r2SCAN meta-GGA gives ScHf2TaC4 (R-3m) a volume of 12.1 Å3/atom.
HSE06 hybrid DFT predicts that trigonal NdHfSbO$_6$ (P312, No. 149) has a volume of 14.0 Å3/atom.
r2SCAN+U gives monoclinic Sr$_3$Ca$_2$V$_3$O$_{13}$ (P2$_1$/m, No. 11) a volume of 14.7 Å3/atom.
r2SCAN+rVV10 predicts that cubic InAlP$_2$ (F$\bar{4}$3m, No. 216) has a volume of 22.9 Å3/atom.
r2SCAN+rVV10 gives tetragonal In$_{14}$N$_9$ (I$\bar{4}$m2, No. 119) a volume of 18.0 Å3/atom.
r2SCAN meta-GGA predicts that hexagonal W$_2$SeS$_3$ (P6$_3$/mmc, No. 194) has a volume of 19.8 Å3/atom.
r2SCAN meta-GGA predicts that tetragonal CaAl$_2$Te$_4$ (I422, No. 97) has a volume of 32.1 Å3/atom.
r2SCAN meta-GGA gives hexagonal GeSi (P$\bar{6}$m2, No. 187) a volume of 21.4 Å3/atom.
r2SCAN meta-GGA predicts that orthorhombic Ba$_2$AcZr$_3$AsO$_8$ (Pmma, No. 51) has a volume of 16.6 Å3/atom.
r2SCAN meta-GGA predicts that tetragonal Cs$_3$Mg$_2$Cl$_7$ (I4/mmm, No. 139) has a volume of 29.3 Å3/atom. In experiments on it, the volume is 27.95 Å³/atom (diffraction).
r2SCANh gives Ca16Ti15TeO48 (P1) a volume of 11.3 Å3/atom.
r2SCAN+rVV10 gives 2H-MoTe2 (P63/mmc) a volume of 25.8 Å3/atom. Measurements on MoTe2 (P63/mmc) find a volume of 24.96 Å³/atom (diffraction).
r2SCAN+rVV10 gives orthorhombic NiO$_2$ (Pnnm, No. 58) a volume of 8.4 Å3/atom.
r2SCAN meta-GGA predicts that hexagonal ZrRhAs (P6$_3$mc, No. 186) has a volume of 18.3 Å3/atom.
r2SCAN+rVV10 gives NiAs-type MgSe (P63/mmc) a volume of 20.4 Å3/atom.
r2SCAN meta-GGA predicts that cubic Y$_6$Cu$_{16}$Al$_7$ (Fm$\bar{3}$m, No. 225) has a volume of 15.9 Å3/atom.
HSE06 hybrid DFT predicts that monoclinic BeAl$_2$SiP$_4$ (Pc, No. 7) has a volume of 18.5 Å3/atom.
r2SCAN+rVV10 gives orthorhombic Ag$_2$FeSnSe$_4$ (Pmn2$_1$, No. 31) a volume of 25.9 Å3/atom.
r2SCAN+rVV10 gives trigonal HfSi$_2$N$_4$ (P$\bar{3}$m1, No. 164) a volume of 10.9 Å3/atom.
r2SCAN meta-GGA predicts that Th3Co3Sb4 (I-43d) has a volume of 22.4 Å3/atom. In experiments on it, the volume is 21.93 Å³/atom (diffraction).
r2SCAN meta-GGA gives tetragonal CsIn$_9$As$_8$Te$_2$ (I$\bar{4}$m2, No. 119) a volume of 30.8 Å3/atom.
r2SCAN+rVV10 gives triclinic Zn$_2$Be$_8$PoTe$_9$ (P1, No. 1) a volume of 23.7 Å3/atom.
r2SCAN meta-GGA predicts that triclinic LiAlSi$_3$O$_8$ (P$\bar{1}$, No. 2) has a volume of 11.7 Å3/atom.
rev-vdW-DF2 predicts that triclinic SbI$_3$Br$_2$Cl$_6$ (P$\bar{1}$, No. 2) has a volume of 32.9 Å3/atom.